First-principles data

Ag-In-Sn compound Ag3InSn2 (P6/mmm) by HSE → density of states within about 0.2 eV of the Fermi energy 0.288 states/eV per atom
C18H14O2Se2 (P-1), biaxially strained by +1.5% in the (010) plane by rVV10 → volume per atom 10.9 Å3/atom
hafnium vanadium tin sulfide HfV2SnS8 (P2/m), FM state by r2SCAN+D3(BJ) → ΔE_f -1.09 eV atom⁻¹
niobium molybdenum chromium nitride Nb2MoCrN4 (P-6m2) by SevenNet-l3i5 (machine-learned potential) → frequency of the lowest Γ-point optical mode (negative values denote imaginary frequencies) -78.94 cm-1
Si5Ge6C (Pm) by GGA-PBEsol → density of states within about 0.4 eV of the Fermi energy 0.085 states/eV per atom
In2Se5 (Cc), -1% uniaxial strain along [100] by r2SCANh → calculated bandgap 2.00 eV
Cu2NiMoO6 (R3) by EV93 → density of states within about 0.2 eV of the Fermi energy 0.397 states/eV per atom, spin polarization ratio near the Fermi energy -48.20 %, max. atomic spin moment m_s 1.555 Bohr magnetons
Ag-Au-Sn compound Ag2AuSn (P3m1) by PET-OMat-S (machine-learned potential) → volume per atom 20.1 Å3/atom
CoPS3 (C2/m) by rev-vdW-DF2 → density of states within about 0.2 eV of the Fermi energy 0.429 states/eV per atom
Zr-Co-Pt-Al compound ZrCoPtAl (F-43m) by BLYP → density of states within about 0.2 eV of the Fermi energy 0.758 states/eV per atom, mean carrier speed at the Fermi energy 2.779 10⁵ m/s, spin polarization ratio near the Fermi energy -17.77 %, max. atomic spin moment m_s 1.312 Bohr magnetons
niobium nitride Nb4N5 (I4/m) by RPA@r2SCAN → ΔE_f -1.08 eV atom⁻¹
Mo-Co-Pt compound Mo3Co3Pt (R3m), at p = 8 GPa by EAM (force field) → volume per atom 13.4 Å3/atom
zinc cadmium selenide ZnCd4Se5 (I-4) by PET-OMAD-S (machine-learned potential) → single-crystal elastic constant C44 24.97 GPa, VRH Poisson's ratio 0.354, longitudinal sound velocity v_l (polycrystalline) 3.694 km/s, v_t (polycrystal) 1.757 km/s, Debye temperature from elastic constants 196.5 K
LiNGeO (R-3) by vdW-DF3-opt2 → calculated minimum direct band gap 1.845 eV
YBi2S4I (C2/m) by BLYP → average electron effective mass 0.19 m_0
tantalum molybdenum selenide TaMo4Se10 (P1) by HSE06+D3(BJ) → density of states within about 0.4 eV of the Fermi energy 0.250 states/eV per atom
elpasolite ScNaCs2Cl6, biaxially strained by +2% in the (001) plane by GGA-PBEsol → volume per atom 29.1 Å3/atom
C4H4N8O2 (P21/c), at 6 GPa by PET-OMAD-S+D3(BJ) (machine-learned potential) → volume per atom 8.0 Å3/atom [measured: C4H4N8O2 (P21/c) at ambient pressure: volume = 10.03 Å³/atom (153 K, diffraction)]
Sn2Zr2Se7Te (Pm) by r2SCAN+rVV10 → density of states within about 0.4 eV of the Fermi energy 0.216 states/eV per atom
Ni-Au-Cu-Sn compound Ni2Au3CuSn6 (P-31m), P-31m-type order, 33% pairs of dissimilar atoms by MACE-MPA-0 (machine-learned potential) → energy measured from that of the P-31m ordering with an unlike-pair fraction of 67% 1.018 meV atom⁻¹
calcium tin zinc oxide CaSnZn2O4 (Pmm2) by MACE-MPA-0 (machine-learned potential) → ΔE_f -1.77 eV atom⁻¹
Sn2S3Te (P3m1), +1.5% uniaxial strain along [1-100] by rMS-RPBEl → density of states within about 0.2 eV of the Fermi energy 0.240 states/eV per atom
Cd-Mn-Pd compound Cd4MnPd5 (P4/mmm), FM state by DFT-LDA → density of states within about 0.4 eV of the Fermi energy 0.341 states/eV per atom, spin polarization ratio near the Fermi energy -8.77 %, max. atomic spin moment m_s 3.579 Bohr magnetons
AlB2NSb2 (P3m1) by DFT-LDA → ΔE_f -0.06 eV atom⁻¹
Cr-Rh-Pd compound CrRhPd6 (P4/mmm) by MACE-MPA-0 (machine-learned potential) → B_0 155 GPa
Cr2Ti2CN3 (Cmm2), uniaxial [001] strain of +1.5% by GGA-PBEsol → density of states within about 0.4 eV of the Fermi energy 0.545 states/eV per atom, max. atomic spin moment m_s 1.980 Bohr magnetons, E_strain 3.045 meV atom⁻¹, stress along the uniaxial loading direction (positive for tension) 7.350 GPa
calcium cobalt gold silicide CaCoAuSi2 (I-4m2) by GGA-PBEsol → total magnetic moment per atom 0.21 Bohr magnetons per atom
Sr2NbIrO6 (Fm-3m) by SevenNet-l3i5 (machine-learned potential) → B_0 180 GPa
lanthanum nickel phosphide La2Ni4P3 (I-4m2) by r²SCAN → ΔE_f -1.01 eV atom⁻¹
BaIn6Sn2 (P4/mmm) by HSE (remark: doubtful) → density of states within about 0.2 eV of the Fermi energy 0.578 states/eV per atom
Sn2HfO4 (P42/mbc) by B3LYP (remark: without LO-TO splitting) → maximum zone-center phonon frequency (no LO-TO splitting) 652 cm-1
strontium hafnium zirconium fluoride Sr2HfZrF12 (C222), at the lattice parameters of Ba2HfZrF12 by HSE → calculated minimum direct band gap 8.672 eV